Task: estimate the hybrid DFT (HSE06) result for rock-salt rubidium bromide.
Answer: calculated band gap 5.4 eV
When it is measured, the band gap is 7.4 eV (rocksalt).

Task: estimate the DFT (LDA) result for B1 potassium iodide.
Answer: ε_∞ 3.12
Measurements on KI (Fm-3m) find an electronic permittivity of 2.68 (rock salt).

Q: What does vdW-DF3-opt2 give for rock-salt rubidium fluoride?
A: The volume per atom is 22 Å3/atom.
In the lab, RbF (Fm-3m) shows a volume of 22.43 Å³/atom (diffraction).

Task: estimate the vdW-DF2 result for B2 RhHf.
Answer: E_form -0.8 eV atom⁻¹
Experiment gives RhHf (Pm-3m) a formation enthalpy of -191.6 kJ/mol (experimental value quoted from Topor and Kleppa).

Task: estimate the HSEsol result for cubic silver molybdate.
Answer: ε_∞ 4.36

Task: estimate the DFT (PBEsol) result for orthorhombic MgCs₂Ge₃Se₈ [P2₁2₁2₁, no. 19].
Answer: calculated direct gap E_g^dir 1.46 eV
In experiments on MgCs2Ge3Se8 (P212121), the band gap is 2.04 eV (orthorhombic).

Q: What does hybrid DFT (HSE06) give for siderite (iron carbonate) [R3̄c, no. 167]?
A: The E_form is -1.6 eV atom⁻¹.
When it is measured, the formation enthalpy is -747.68 kJ/mol (siderite, 298 K).

Q: What does revPBE+D3 give for HgSb4S8 [C2/c]?
A: The E_form is -0.3 eV atom⁻¹.